DFT results

USbTe (P4/nmm, no. 129)
functional: DFT-r2SCAN
net magnetic moment: 0.93 μB per atom
experimental value: saturation moment per atom = 0.64 μB (5 K, spontaneous moment from easy-axis magnetisation)

Sc2Se3, two-dimensional (2D) nanosheet
functional: WC
ionization potential: 6.31 eV

Y3ZrRh4 (P4/mmm)
functional: DFT-PBEsol
formation energy: -0.81 eV per atom

Hf2ZnN (Cmcm)
functional: PET-OMat-S (machine-learned potential)
bulk modulus: 151 GPa

lithium niobite (LiNbO2)
functional: DFT-r2SCAN
lattice constant a: 2.903 Å
lattice constant c: 10.42 Å
density: 5.760 g/cm³
mean distance to the nearest neighbour: 2.116 Å
mean distance from Nb to its 6 nearest neighbours: 2.136 Å
experimental value: a = 2.9, c = 10.46 Å (experimental value quoted from earlier work)

SrNi2Ge (R-3m)
functional: TPSS
remark: doubtful: it includes the strain energy of another functional's geometry
formation energy: -0.38 eV per atom

ZrSeHI, sheet, two layers, parallel, Se over Zr
functional: r²SCAN+D3(BJ)
remark: doubtful
electron affinity: 2.63 eV

BaSrAu2As2 (P-3m1, no. 164), 1 + 1 superlattice
functional: DFT-HSE06
theoretical band gap: 0.00 eV

Ge2BiAsSe2 (Cm), 1 + 1 superlattice
functional: r²SCAN+D3(BJ)
density of states within about 0.4 eV of the Fermi level: 0.087 states/eV per atom

CdHgZn4Se2Te4 (C222, no. 21), 1 + 1 superlattice
functional: HISS
hole mass (harmonic mean over directions): 0.334 m_e

Si4N4SO (Cm, no. 8)
functional: DFT-r2SCAN
volume: 12.5 Å³ per atom

ZrTiSeTe3 (Pm)
functional: r²SCAN+D3(BJ)
formation energy: -1.05 eV per atom